Simulation summary

Crystal & Space group & Case & expt. & Functional & Remark & Result \\
\hline
LaY5Al4 & P4/mmm & neutral Y vacancy (site 3 of 3), 40-atom cell, from the pure elements & - & DFT-PBEsol & doubtful & formation enthalpy 1.8 eV \\
Ag$_2$HgSe$_4$Si & I-42m & (100) slab, d$_{slab}$ = 14.6 Å & - & DFT-r2SCAN & - & VBM depth below vacuum 6.0 eV \\
Sc2BiSbTe6 & Pm & - & - & r2SCAN+rVV10 & doubtful & m$_e$* 0.86 mₑ \\
CdSnSe2 & P-1 & neutral Sn vacancy (site 1 of 2), 24-atom cell & - & DFT-HSE06 & - & theoretical HOMO-LUMO gap 0.185 eV \\
CuGaO$_2$ & Pna2$_1$ & indium incorporated on the gallium sublattice, dopant: In, 6.25% & undoped CuGaO2 (Pna21): band gap 1.47 eV (powder, diffuse reflectance absorption edge) & r2SCAN+D3(BJ)-ATM & - & theoretical largest eigenvalue gap in the neighborhood of the Fermi level 0.221 eV; theoretical HOMO-LUMO gap 0.221 eV \\
Li2CaI4 & C2/m & - & - & DFT-PBEsol & - & volume per atom 35 Å3/atom \\
Ge$_2$Sn$_3$ & C2 & arsenic incorporated on the tin sublattice (site 1 of 6), 1 out of 18 & - & DFT-PBEsol & - & energy of substitution 0.2 eV \\
Pd$_2$SiYb & - & (010) film, approximately 10 Å thick, with Au on the outermost Pd sites & - & DFT-PBEsol & - & vacuum work function 4.5 eV \\
Al$_2$NbO$_9$Sr$_3$ & P-3m1 & neutral strontium vacancy (site 2 of 2), 45-atom supercell & - & r2SCAN-L & - & electronic DOS in a window of about ±0.4 eV centered on the Fermi energy 0.459 states/eV per atom \\
AsGa & P4$_2$/mnm & (100) slab, d$_{slab}$ = 17.3 Å & AsGa (F-43m): ionisation energy 5.54 eV ((100) face, average over various surface reconstructions) & DFT (LDA) & - & VBM depth below vacuum 5.1 eV \\
Mg$_3$Rh$_2$Zn$_4$ & C2/m & (100) slab, d$_{slab}$ = 8.3 Å & - & DFT-PBEsol & - & E$_{surf}$ 1.5 J/m2 \\
C & Fd-3m & - & volume 5.67 Å³/atom (diffraction) & DFT-r2SCAN & - & volume per atom 6 Å3/atom \\